According to HSE06@PBE, K3SiCl7 (P4/mbm) has a calculated smallest direct gap of 4.786 eV.

At the r2SCAN level, Sr2SnO4 (P42/ncm) (+3.6% biaxial strain in the (001) plane, other dimensions held) shows a calculated smallest direct gap of 3.031 eV. In the lab, unstrained Sr2SnO4 (Cmce) shows an optical gap of 4.6 eV (roughly, at an unstated temperature, by optical absorption).